First-principles data

[PET-MAD-S 1.6 (machine-learned potential)] AlCuHf2 (Fm-3m): ΔEf = -0.19 eV per atom
[DFT (PBEsol)] rock-salt SnTe (Fm-3m), at 3 GPa: atomic volume = 29.4 Å³ per atom [experiment: SnTe (Fm-3m) at ambient pressure: volume 31.45 Å³/atom (diffraction)]
[DFT (PBE)] Mg2Ca (P6/mmm): DOS near EF (about ±0.4 eV) = 0.744 states/eV per atom
[r2SCAN meta-GGA] ZnMg2 (Fm-3m): electrical resistivity at 300 K = 5.6 μΩ cm
[PET-OMAD-S (machine-learned potential)] Ga4PN3 (P-43m): compression modulus = 141 GPa
[DFT (PBEsol)] LiIS3 (P6_3) (remark: without LO-TO splitting): maximum zone-center phonon frequency (no LO-TO splitting) = 513 cm^-1
[DFT (PBEsol)] CuAl2-type NiTa2: DOS near EF (about ±0.2 eV) = 0.986 states/eV per atom, unscreened plasma energy averaged over polarisation directions = 3.950 eV, in-plane Drude plasma frequency = 3.712 eV, Drude plasma frequency for light polarized along c = 4.387 eV, ⟨ρλ⟩ (orientational average) = 10.03 10⁻¹⁶ Ω m², basal-plane ρλ = 11.20 10⁻¹⁶ Ω m²
[HSE06 hybrid DFT] cubic AlP: calculated minimum direct band gap = 4.242 eV [experiment: smallest direct gap 3.62 eV (experimental value from Madelung's handbook)]